We ran r2SCAN+rVV10 on rutile TiO2 with 2 Al for Ti and 1 O vacancy in 16 formula units (lowest arrangement found, (101) film strained 50% of the way to the lattice of RuO2, space group P1, the ideal rutile cell's axes) (remark: not checked against measurements; the rutile cell can't hold a distortion that may lower it; for one orientation of the dopants) and found that its lattice parameter a is 4.582 angstrom, its cell length b is 4.517 angstrom, its lattice constant c is 2.946 angstrom, its cell volume divided by the number of formula units is 30.49 Å3 and its maximum lattice angle deviation from 90° is 1.1 deg.
We ran GGA-PBEsol on CaNi₂P₂ in #139 and found that its lattice parameter a is 3.8613 angstrom and its lattice constant c is 9.2613 angstrom. As measured, it has a = 3.916, c = 9.363 Å.
When polar Pca2₁ ZrO₂ with cation-site Sc and anion-site Cl fractions of 3.12% and 1.56% respectively (σ = 0, single SQS configuration, Zr₃₁ScO₆₃Cl) is calculated with r²SCAN (remark: not checked against measurements), the lattice parameter a is 5.301 angstrom, the b-axis length is 5.084 angstrom and the c is 5.109 angstrom.
We ran LDA on rock salt-type AlN:Zn,Ti (12.5% Zn, 12.5% Ti, relative to all cations) (σ = 0, single SQS configuration, Al₃₆Zn₆Ti₆N₄₈) (remark: not checked against measurements) and found that its lattice parameter a is 4.073 angstrom.
When anatase SnO2 (stress-free, space group I41/amd, the ideal anatase cell's axes a ≤ b) is calculated with LDA (remark: this method missed its lab check), the lattice parameter a is 3.973 angstrom, the cell length b is 3.973 angstrom, the lattice constant c is 10.185 angstrom and the cell volume divided by the number of formula units is 40.20 Å3.
We ran GGA-PBEsol on the polar orthorhombic Pca21 phase of HfO₂ in which aluminum replaces 12.5% of the cations, filling consecutive cation planes normal to c one at a time, and 3.12% of the oxygen atoms are removed for charge balance (relaxed lattice, Hf₂₈Al₄O₆₂ simulation cell) (remark: not checked against measurements) and found that its lattice parameter a is 5.213 angstrom, its b-axis length is 4.992 angstrom and its c is 5.015 angstrom.
When Sc-doped wurtzite GaN with Sc on 25% of cation sites ((0001) growth plane, -1% biaxial strain, disorder represented by a single quasi-random Ga₃₆Sc₁₂N₄₈ supercell) is calculated with LDA (remark: not checked against measurements), the lattice parameter a is 3.206 angstrom and the c is 5.195 angstrom.
We ran r2SCAN+rVV10 on h-BN-like Al₀.₆₇Sc₀.₃₃N with 6.25% Hf and 2.08% compensating vacancies on the cation sublattice, constrained to be planar (σ = 0, single SQS configuration, Al₂₈Sc₁₆Hf₃N₄₈) (remark: not checked against measurements) and found that its lattice parameter a is 3.461 angstrom and its c is 4.315 angstrom.
We ran r2SCAN+rVV10 on h-BN-like Al₀.₇₅Sc₀.₂₅N with 18.8% Zr and 6.25% compensating vacancies on the cation sublattice, constrained to be planar (σ = 0, single SQS configuration, Al₂₄Sc₁₂Zr₉N₄₈) (remark: not checked against measurements) and found that its lattice parameter a is 3.494 angstrom and its c is 4.414 angstrom.
When Pca2₁ HfO₂ with Ce on 12.5% of cation sites, the dopants filling neighbouring cation planes one after another along b (relaxed lattice, Hf₂₈Ce₄O₆₄ simulation cell) is calculated with GGA-PBEsol, the lattice parameter a is 5.261 angstrom, the b-axis length is 5.075 angstrom and the c is 5.102 angstrom.
When rocksalt-structured Al₀.₆₇Sc₀.₃₃N with substitutional Lu at a cation fraction of 16.7% (σ = 0, single SQS configuration, Al₂₄Sc₁₆Lu₈N₄₈) is calculated with LDA (remark: not checked against measurements), the lattice parameter a is 4.300 angstrom.
When Ca-Si co-doped wurtzite AlN with 16.7% Ca and 16.7% Si on the cation sites ((0001) growth plane, +2% biaxial strain, disorder represented by a single quasi-random Al₃₂Ca₈Si₈N₄₈ supercell) is calculated with LDA (remark: not checked against measurements), the lattice parameter a is 3.225 angstrom and the c is 4.958 angstrom.
When La-doped wurtzite GaN with La on 33.3% of cation sites ((0001) growth plane, +3% biaxial strain, disorder represented by a single quasi-random Ga₃₂La₁₆N₄₈ supercell) is calculated with r²SCAN (remark: not checked against measurements), the lattice parameter a is 3.548 angstrom and the c is 5.368 angstrom.
We ran r2SCAN+rVV10 on perovskite-type LaScO₃ (Pnma, stress-free, axes a_pc ≤ b_pc ≤ c_pc) and found that its lattice parameter a is 4.036 angstrom, its cell length b is 4.045 angstrom, its lattice constant c is 4.045 angstrom and its cell volume divided by the number of formula units is 66.01 Å3.
We ran HSE on ZrO₂ in the polar orthorhombic Pca2_1 structure with Al replacing 12.5% and Ti replacing 6.25% of the cations, charge-balanced by vacancies on 3.12% of the O sites (σ = 0, single SQS configuration, Zr₂₆Al₄Ti₂O₆₂) (remark: not checked against measurements; the polar phase is strongly distorted) and found that its lattice parameter a is 5.279 angstrom, its b-axis length is 4.987 angstrom and its c is 5.084 angstrom.
We ran r²SCAN on planar-constrained hexagonal h-Ga₀.₇₅Sc₀.₂₅N with 4.17% of the cations replaced by Gd (σ = 0, single SQS configuration, Ga₃₄Sc₁₂Gd₂N₄₈) (remark: not checked against measurements) and found that its lattice parameter a is 3.448 angstrom and its c is 4.627 angstrom.